DFT results

We ran MACE-MPA-0+D3(BJ) (machine-learned potential) on a sheet of MoS2 (remark: without LO-TO splitting) and found that its highest optical phonon frequency at Γ is 460 cm^-1.

We ran PET-MAD-S 1.6 (machine-learned potential) on trigonal SnSi5 (space group P3m1) (remark: without LO-TO splitting) and found that its highest optical phonon frequency at Γ is 494 cm^-1.

When orthorhombic InGaPSb (space group Pmm2) (biaxial ε_∥ = -2.4%, (001) plane) is calculated with DFT (PBEsol) (remark: without LO-TO splitting), the highest optical phonon frequency at Γ is 318 cm^-1.

When orthorhombic InGaSeTe (space group Fmmm) is calculated with PET-OMAD-S (machine-learned potential) (remark: without LO-TO splitting), the highest optical phonon frequency at Γ is 245 cm^-1.

We ran DFT (PBEsol) on cubic ordered Zr0.75Ti0.25Se2 (space group P-43m) (remark: without LO-TO splitting) and found that its highest optical phonon frequency at Γ is 256 cm^-1.

We ran DFT-LDA on tetragonal ordered InP0.5As0.5 (space group P-4m2) (+1% [001] uniaxial strain) (remark: without LO-TO splitting) and found that its highest optical phonon frequency at Γ is 303 cm^-1.

When fluorite zirconia is calculated with DFT (PBE) (remark: without LO-TO splitting), the highest optical phonon frequency at Γ is 551 cm^-1. When ZrO2 (monoclinic, P21/c) is measured, the highest zone-centre phonon is 757 cm⁻¹ (highest Raman-active mode, Raman spectroscopy).

We ran DFT (PBEsol) on a sheet of hafnium disulfide (HfS2) (ε_biax = +0.75% in plane) (remark: without LO-TO splitting) and found that its highest optical phonon frequency at Γ is 320 cm^-1.

When anatase TiO2 (space group I41/amd) (+1.5% shear strain between [100] and [001]) is calculated with PET-OMat-S (machine-learned potential) (remark: without LO-TO splitting), the highest optical phonon frequency at Γ is 607 cm^-1. When unstrained TiO2 (anatase, I41/amd) is measured, the highest zone-centre phonon is 639 cm⁻¹ (powder, Raman).

When monoclinic In5AlSb6 (space group Cm) is calculated with PET-OMat-S (machine-learned potential) (remark: without LO-TO splitting), the highest optical phonon frequency at Γ is 277 cm^-1.

When SnGeC8 (space group R3m) is calculated with GFN1-xTB (tight binding) (remark: without LO-TO splitting), the highest optical phonon frequency at Γ is 1196 cm^-1.

When rhombohedral arsenic triselenide (As2Se3) (space group R-3m) is calculated with PBE+D3(BJ) (remark: without LO-TO splitting), the highest optical phonon frequency at Γ is 251 cm^-1.

We ran DFT (PBE) on CaPd2As2 (space group I4/mmm) (+2% biaxial strain in the (001) plane) (remark: without LO-TO splitting) and found that its highest optical phonon frequency at Γ is 223 cm^-1.

We ran vdW-DF on orthorhombic iron diantimonide (FeSb2) (space group Pnnm) (remark: without LO-TO splitting) and found that its highest optical phonon frequency at Γ is 238 cm^-1. Experiment gives FeSb2 (Pnnm) a highest zone-centre phonon of 269.1 cm⁻¹ (orthorhombic Pnnm, single crystal, 295 K, infrared reflectance).

We ran PET-OMat-S (machine-learned potential) on orthorhombic ordered Si0.5Ge0.5 (space group Pmm2) (remark: without LO-TO splitting) and found that its highest optical phonon frequency at Γ is 458 cm^-1. Measurements on Si0.5Ge0.5 (diamond-type random alloy, Fd-3m) find a highest zone-centre phonon of 490 cm⁻¹ (film, 300 K, Raman scattering).

When MgZnO2 (space group P3m1) (+3% biaxial strain in the (11-20) plane, other dimensions held) is calculated with MACE-MPA-0 (machine-learned potential) (remark: without LO-TO splitting), the highest optical phonon frequency at Γ is 468 cm^-1.

We ran PET-OMat-S (machine-learned potential) on SnSi11 (space group P-4m2) (+3% biaxial strain in the (001) plane) (remark: without LO-TO splitting) and found that its highest optical phonon frequency at Γ is 473 cm^-1.

We ran SevenNet-0 (machine-learned potential) on hexagonal rubidium cadmium bromide (RbCdBr3) (space group P6_3/mmc) (remark: without LO-TO splitting) and found that its highest optical phonon frequency at Γ is 168 cm^-1.

When monoclinic Na4RuIrO6 (space group C2) is calculated with SevenNet-l3i5 (machine-learned potential) (remark: without LO-TO splitting), the highest optical phonon frequency at Γ is 515 cm^-1.

When tetragonal BaSr2Zr3O9 (space group P4/mmm) is calculated with SevenNet-l3i5 (machine-learned potential) (remark: without LO-TO splitting), the highest optical phonon frequency at Γ is 752 cm^-1.

When cubic ZrPd5 (space group F-43m) is calculated with EAM (force field) (remark: without LO-TO splitting), the highest optical phonon frequency at Γ is 307 cm^-1.

When rhombohedral ordered In0.5Al0.5Sb (space group R3m) ([11-20]–[0001] shear strain: +4.5%) is calculated with DFT (PBE) (remark: without LO-TO splitting), the highest optical phonon frequency at Γ is 298 cm^-1.

When hexagonal VNbC2 (space group P-6m2) (biaxial ε_∥ = -2%, (0001) plane) is calculated with DFT (PBEsol) (remark: without LO-TO splitting), the highest optical phonon frequency at Γ is 687 cm^-1.

When LiNa2CuSe2 (space group P-6m2) is calculated with DFT (PBEsol) (remark: without LO-TO splitting), the highest optical phonon frequency at Γ is 460 cm^-1.

We ran r2SCAN meta-GGA on hexagonal hafnium nitride (HfN) (space group P6_3/mmc) (remark: without LO-TO splitting) and found that its highest optical phonon frequency at Γ is 656 cm^-1.

We ran PET-MAD-S 1.6 (machine-learned potential) on MgZn3S2Se2 (space group P3m1) (remark: without LO-TO splitting) and found that its highest optical phonon frequency at Γ is 370 cm^-1.

We ran Tersoff (force field) on Si3Ge5 (space group P-43m) (+1% biaxial strain in the (001) plane) (remark: without LO-TO splitting) and found that its highest optical phonon frequency at Γ is 436 cm^-1.

When CaHfFe4 (space group F-43m) is calculated with MACE-MPA-0 (machine-learned potential) (remark: without LO-TO splitting), the highest optical phonon frequency at Γ is 237 cm^-1.

When 2H-gallium antimonide is calculated with DFT-LDA (remark: without LO-TO splitting), the highest optical phonon frequency at Γ is 231 cm^-1. Experimentally, GaSb (F-43m) has a highest zone-centre phonon of 226 cm⁻¹ (by Raman scattering, on a bulk sample).

We ran Stillinger-Weber (force field) on a sheet of ordered W0.5Mo0.5Te2 (remark: without LO-TO splitting) and found that its highest optical phonon frequency at Γ is 315 cm^-1.

We ran PBE+D3(BJ) on InGa3Se4 (space group P3m1) (remark: without LO-TO splitting) and found that its highest optical phonon frequency at Γ is 297 cm^-1.

We ran PBE+D3(BJ) on rhombohedral antimony selenide (remark: without LO-TO splitting) and found that its highest optical phonon frequency at Γ is 207 cm^-1. In the lab, Sb2Se3 (orthorhombic Pbnm, Pnma) shows a highest zone-centre phonon of 213.3 cm⁻¹ (single crystal, Raman spectroscopy).